Simulation summary

Task: estimate the r2SCAN meta-GGA result for Al5Cu2Mn9 (P4mm).
Answer: cell volume per atom 13 A^3/atom

Task: estimate the r2SCAN+rVV10 result for InSe (Pnnm).
Answer: cell volume per atom 26 A^3/atom

Q: What does HSE06 hybrid DFT give for MgPH (P4_2/mbc)?
A: The cell volume per atom is 18 A^3/atom.

Q: What does r2SCAN meta-GGA give for Cu2K4Te2S (Pbcn)?
A: The cell volume per atom is 36 A^3/atom.

Q: What does DFT-LDA give for W16Mo15Ru (Immm)?
A: The cell volume per atom is 15 A^3/atom.

Q: What does r2SCAN meta-GGA give for Fe12KAs6 (P-31m)?
A: The cell volume per atom is 15 A^3/atom.

Task: estimate the r2SCAN+rVV10 result for VIn5Hg2K8Te16 (I-4m2).
Answer: cell volume per atom 33 A^3/atom

Task: estimate the r2SCAN meta-GGA result for Zn4TeO7 (F-43m).
Answer: cell volume per atom 13 A^3/atom

Task: estimate the r2SCAN meta-GGA result for PdBi3Ag20F32 (I-42m).
Answer: cell volume per atom 15 A^3/atom

Task: estimate the HSE06 hybrid DFT result for MgK6Si8 (Pa-3).
Answer: cell volume per atom 34 A^3/atom

Q: What does HSEsol give for BiRuNb (F-43m)?
A: The cell volume per atom is 20 A^3/atom.

Q: What does r2SCAN meta-GGA give for Zr2Pd2N (P-3m1)?
A: The cell volume per atom is 16 A^3/atom.

Task: estimate the r2SCAN meta-GGA result for V2MnS3 (Immm).
Answer: cell volume per atom 17 A^3/atom

Task: estimate the r2SCAN+rVV10 result for CeTeBr (Pnma).
Answer: cell volume per atom 35 A^3/atom

Task: estimate the r2SCAN meta-GGA result for CaRhO3 (Cmcm).
Answer: cell volume per atom 11 A^3/atom

Task: estimate the r2SCAN meta-GGA result for perovskite ScGdO3.
Answer: cell volume per atom 13 A^3/atom
As measured, it has a volume of 12.47 Å³/atom (diffraction).

Q: What does r2SCAN+rVV10 give for BaSc4Ru2Sn (Cmcm)?
A: The cell volume per atom is 24 A^3/atom.

Task: estimate the r2SCAN meta-GGA result for Ta3Ca2KO10 (P-1) (no spin).
Answer: cell volume per atom 14 A^3/atom

Q: What does r2SCAN+rVV10 give for Sr3Zn2As2S2 (C2/c)?
A: The cell volume per atom is 25 A^3/atom.

Task: estimate the r2SCAN meta-GGA result for Fe3Pa (P6_3/mmc).
Answer: cell volume per atom 15 A^3/atom

Q: What does r2SCAN meta-GGA give for TaC (P63/mmc)?
A: The cell volume per atom is 11 A^3/atom.
As measured, TaC (Fm-3m) has a volume of 11.04 Å³/atom (diffraction).

Q: What does r2SCAN meta-GGA give for Li2BiSbO6 (P2/c)?
A: The cell volume per atom is 12 A^3/atom.

Task: estimate the r2SCAN meta-GGA result for Rh3BO6 (Pnma).
Answer: cell volume per atom 10 A^3/atom

Task: estimate the r2SCAN+rVV10 result for Ga5Rh4K (P4/nmm).
Answer: cell volume per atom 19 A^3/atom